Simulation summary

| formula | symmetry | case | lab value | theory | remark | work function φ [eV] |
|---|---|---|---|---|---|---|
| Ag$_2$CuSn(100) surface | P2$_1$/m | 9.8 Å film | - | GGA-PBE | - | 4.23 |
| tetragonal WSi$_2$(100) surface | I4/mmm | 8.1 Å film | WSi2 (I4/mmm): work function = 4.62 eV | optB88-vdW | - | 4.91 |
| hcp Pb | P63/mmc | (10-10) surface, 9.0 Å film | Pb (Fm-3m): work function = 4.14 eV (photoelectric) | DFT-LDA | - | 3.82 |
| MnNi$_3$ | - | (111) thin film, about 8 Å thick, with Co for the outermost Ni | - | GGA-PBE | - | 4.98 |
| Ti3O5 | Cmcm | (001) surface, 14.9 Å film | - | r²SCAN | doubtful | 3.08 |
| CoNiSi4 | C2/m | (001) surface, 6.4 Å film | - | GGA-PBEsol | - | 4.99 |
| Co$_2$Cu$_2$Al(110) surface | Imm2 | 4.1 Å film | - | rVV10 | - | 4.90 |
| Ta$_2$W(110) surface | P4/mmm | 6.9 Å film | - | r2SCAN+rVV10 | - | 4.93 |
| Sc3In2N5 | C2/m | (100) surface, 13.8 Å film | - | GGA-PBEsol | - | 5.12 |
| PtGe2 | Pnnm | (010) surface, 15.5 Å film | - | optB86b-vdW | - | 4.72 |
| Au$_3$Ag$_2$ | - | (001) thin film, about 7 Å thick ({110} on the underlying cubic axes) | - | GGA-PBE | - | 3.94 |
| Li$_2$Ga | - | (010) thin film, about 9 Å thick | - | r2SCAN+rVV10 | - | 3.69 |
| Li | Fm-3m | (001) surface, 6.5 Å film | Li (phase not stated): work function = 2.9 eV (polycrystal, flagged as not well substantiated, field emission) | GGA-PBEsol | - | 3.19 |
| V$_2$HfTa$_2$C$_5$(010) surface | Imm2 | 8.8 Å film | - | GGA-PBEsol | - | 3.91 |
| FeSn$_2$(101) surface | I4/mcm | 10.2 Å film | - | r²SCAN | not the ground state; doubtful | 4.19 |
| V2CSi | R-3m | (11-20) surface, 8.6 Å film | - | r²SCAN | - | 4.13 |
| ScAu$_2$In | - | (110) thin film, about 7 Å thick, with Ag for the outermost Au | - | AM05 | - | 3.94 |
| CuSnO$_2$ | P4mm | 2D form, 3 layers | - | rev-vdW-DF2 | doubtful | 5.44 |
| Ta5NbC6 | C2/m | (100) surface, 4.7 Å film | - | GGA-PBEsol | - | 4.26 |
| Ag$_3$Pt(111) surface | Pm-3m | 9.3 Å film | - | GGA-PBE | - | 4.79 |
| Cu$_3$Sn(0001) surface | P6$_3$/mmc | 8.4 Å film | - | r²SCAN | doubtful: the k-mesh, or the interpolation on it, may be too coarse | 4.58 |
| Hf$_2$ZrS$_6$ | - | P substituting for S (next to 3 Hf) in a sheet, 1 in 18 | - | DFT-LDA | - | 6.31 |
| NiSi(010) surface | Pmmn | 14.6 Å film | NiSi (Pnma): work function = 4.82 eV | r2SCAN+rVV10 | - | 4.98 |
| TiIrO$_4$(100) surface | Cmmm | 12.8 Å film | - | GGA-PBEsol | - | 5.94 |
| LaPd$_2$In(10-10) surface | P6$_3$/mmc | 12.0 Å film | - | r²SCAN | - | 3.24 |
| Ag(111) surface | Fm-3m | 9.4 Å film | work function = 4.62 eV (fcc, (111) face, 295 K, UPS secondary electron cut-off) | GGA-PBE | - | 4.46 |
| SnCrTe$_3$ | - | 2D form | - | DFT-LDA | - | 4.93 |
| TaMoS$_4$ | Pm | 2D form, 1 layer | - | DFT-LDA | - | 6.17 |
| Hf$_2$TiCN$_2$(010) surface | Imm2 | 9.0 Å film | - | DFT-LDA | - | 2.99 |
| TiS$_2$ | - | 2D form | - | DFT-LDA | - | 5.94 |
| Fe3Ni2 | I4/mmm | (110) surface, 7.1 Å film | - | r²SCAN | - | 4.48 |
| Co$_3$Pd$_2$(110) surface | I4/mmm | 7.4 Å film | - | GGA-PBE | - | 4.60 |